{"compound": "c-BP", "system": "-4.5% biaxial strain in the (111) plane, other dimensions held", "method": "r2SCAN", "directionally averaged hole effective mass (harmonic mean) [mₑ]": 0.262}
{"compound": "bcc Cr", "method": "PBE", "computed VBM–CBM gap [eV]": 0.00, "experiment": "band gap = 0 eV (a metal, no gap)"}
{"compound": "ZnSiN2", "space_group": "R-3m", "system": "+0.8% biaxial strain in the (0001) plane", "method": "LDA", "computed VBM–CBM gap [eV]": 2.03}
{"compound": "trigonal Mg3Sb2", "system": "at 3 GPa", "method": "LDA", "remark": "without LO-TO splitting", "highest Γ-point phonon frequency [1/cm]": 265}
{"compound": "PbFBr", "space_group": "P4/nmm", "method": "PET-OMAD-S (machine-learned potential)", "Voigt–Reuss–Hill shear modulus [GPa]": 16.56, "E_VRH [GPa]": 44.01, "elastic constant C11 [GPa]": 73.40, "elastic constant C12 [GPa]": 40.08, "elastic constant C13 [GPa]": 35.56, "elastic constant C33 [GPa]": 41.16}
{"compound": "FeSi-type GaPt", "method": "PET-OMAD-S (machine-learned potential)", "bulk modulus K [GPa]": 181}
{"compound": "hexagonal CuKP", "space_group": "P63/mmc", "method": "r2SCAN", "volume per atom [Å3/atom]": 22.6}
{"compound": "orthorhombic BN", "space_group": "Fmm2", "method": "rev-vdW-DF2", "volume per atom [Å3/atom]": 9.0, "experiment": "BN (F-43m): volume = 5.91 Å³/atom (diffraction)"}